{"formula": "vacancy-ordered double perovskite Cs2SnI6", "xc": "GGA-PBE", "average volume per atom [Å³ per atom]": 46.9, "measured": "volume 43.67 Å³/atom (293 K, diffraction)"}
{"formula": "Hg2SnSe2Te", "sg": "P3m1", "case": "at p = 1.5 GPa", "xc": "vdW-DF2", "average volume per atom [Å³ per atom]": 28.8}
{"formula": "SnSi5Ge6", "sg": "C2", "case": "ε_[010] = +2%, uniaxial", "xc": "GGA-PBE", "average volume per atom [Å³ per atom]": 23.5}
{"formula": "Sc2Y2AlN5", "sg": "R3m", "case": "at p = 10 GPa", "xc": "PET-OMat-S+D3(BJ) (machine-learned potential)", "average volume per atom [Å³ per atom]": 11.3}
{"formula": "AuTe2I", "sg": "Pmma", "case": "biaxially strained by -3% in the (010) plane", "xc": "MACE-MPA-0 (machine-learned potential)", "average volume per atom [Å³ per atom]": 32.7, "measured": "unstrained AuTe2I (Pmma): volume 30.24 Å³/atom (diffraction)"}
{"formula": "Sr3Os2MnO9", "sg": "Cmcm", "xc": "PBE+U", "average volume per atom [Å³ per atom]": 13.4}
{"formula": "ordered In0.25Ga0.75P0.25As0.75", "sg": "Pmm2", "case": "ε_[010] = +3%, uniaxial", "xc": "PET-OMAD-S (machine-learned potential)", "average volume per atom [Å³ per atom]": 23.7}
{"formula": "SnSb2O6", "sg": "R3", "case": "+1% uniaxial strain along [11-20]", "xc": "PBE+D3(BJ)", "average volume per atom [Å³ per atom]": 15.0}
{"formula": "ordered PdGe0.5Si0.5", "sg": "P21", "case": "biaxially strained by +1.6% in the (001) plane", "xc": "PET-OMAD-S (machine-learned potential)", "average volume per atom [Å³ per atom]": 14.9}
{"formula": "rock-salt NaF", "sg": "Fm-3m", "xc": "GGA-PBE", "average volume per atom [Å³ per atom]": 13.1, "measured": "volume 12.49 Å³/atom (341 K, diffraction)"}
{"formula": "RbLiMgF4", "sg": "P4/mmm", "case": "at 2 GPa", "xc": "DFT-LDA", "average volume per atom [Å³ per atom]": 13.3}
{"formula": "NbPtSe4", "sg": "P2/m", "case": "at p = 8 GPa", "xc": "GFN1-xTB (tight binding)", "remark": "doubtful: it relaxed to a cell whose proportions differ from the given one's by over 8%", "average volume per atom [Å³ per atom]": 16.4}
{"formula": "InAl", "sg": "R-3m", "case": "at 2 GPa", "xc": "SevenNet-l3i5 (machine-learned potential)", "average volume per atom [Å³ per atom]": 21.1}
{"formula": "MnWO4", "sg": "Cmmm", "case": "moments aligned ferromagnetically", "xc": "GGA-PBEsol", "average volume per atom [Å³ per atom]": 10.7, "measured": "MnWO4 (P2/c): volume 11.53 Å³/atom (diffraction)"}
{"formula": "half-Heusler MnPtSb", "xc": "AM05", "average volume per atom [Å³ per atom]": 19.2, "measured": "volume 19.86 Å³/atom (diffraction)"}
{"formula": "Cu3Au5", "sg": "I4/mmm", "case": "-2.4% uniaxial strain along [110]", "xc": "EAM (force field)", "average volume per atom [Å³ per atom]": 14.6}
{"formula": "ordered Zr0.5Ti0.5Si0.5Ge0.5", "sg": "Pmmm", "xc": "r²SCAN", "average volume per atom [Å³ per atom]": 17.1}
{"formula": "ZrTi2Cr2N5", "sg": "R3m", "case": "ε_[0001] = +1%, uniaxial", "xc": "GGA-PBE", "average volume per atom [Å³ per atom]": 9.8}
{"formula": "Ti2WMoC4", "sg": "C2/m", "case": "+3% biaxial strain in the (001) plane", "xc": "PET-MAD-S 1.6 (machine-learned potential)", "average volume per atom [Å³ per atom]": 10.6}
{"formula": "W", "xc": "EAM (force field)", "average volume per atom [Å³ per atom]": 15.9, "measured": "volume 15.85 Å³/atom (diffraction)"}
{"formula": "PdNiSi4", "sg": "R-3m", "case": "at p = 2.5 GPa", "xc": "PET-MAD-S 1.6 (machine-learned potential)", "average volume per atom [Å³ per atom]": 14.3}
{"formula": "VS2", "sg": "Pa-3", "case": "biaxially strained by +1% in the (001) plane", "xc": "CHGNet 0.3.0 (machine-learned potential)", "average volume per atom [Å³ per atom]": 16.4}
{"formula": "AlSb", "xc": "GGA-PBE", "average volume per atom [Å³ per atom]": 30.1, "measured": "volume 28.86 Å³/atom (diffraction)"}
{"formula": "Co8CN", "sg": "Fm-3m", "xc": "GGA-PBE", "average volume per atom [Å³ per atom]": 10.4}